Ag1 Sb1 Se1 [P21/c]
functional: r²SCAN
volume: 25.5 Å^3/atom

Br7 Cr1 In1 [P-1]
functional: r2SCAN+U+rVV10
volume: 34.2 Å^3/atom

Pd1 Si1 Zr1 [Pnma]
functional: r²SCAN
volume: 16.4 Å^3/atom

C2 Ta5 Zr1 [P-6m2]
functional: r²SCAN
volume: 15.6 Å^3/atom

3R-copper aluminum oxide
functional: r2SCAN+rVV10
volume: 9.8 Å^3/atom
observed: volume = 10.04 Å³/atom (diffraction)

Cu2 O4 Ta1 [P21/c]
functional: r²SCAN
volume: 13.6 Å^3/atom

ordered CuIn0.5Al0.5SeS [P1]
functional: r²SCAN
volume: 21.3 Å^3/atom

As2 Cd1 Rb1 Ti1 [Pnma]
functional: r²SCAN
volume: 26.5 Å^3/atom

KCo3Ru4O12 [P-1]
functional: r²SCAN
volume: 12.4 Å^3/atom

NiScRhO5 [P21/c]
functional: r2SCAN+U
volume: 11.0 Å^3/atom

As4 Ga1 In1 Mn3 [R3m]
functional: r2SCAN+rVV10
volume: 19.9 Å^3/atom

O3 Sr4 [P4mm]
functional: r²SCAN
volume: 23.0 Å^3/atom

La2 O2 Zn1 [I4/mmm]
functional: r²SCAN
volume: 21.9 Å^3/atom

Mg3 Na2 Pb2 [Ibam]
functional: r²SCAN
volume: 26.2 Å^3/atom

Mg1 S41 Sn18 [P1]
functional: r2SCAN+rVV10
volume: 24.2 Å^3/atom

Mn1 Na1 O4 V1 [Pnma]
functional: r2SCAN+U+rVV10
volume: 12.2 Å^3/atom
observed: volume = 12.49 Å³/atom (293 K, diffraction)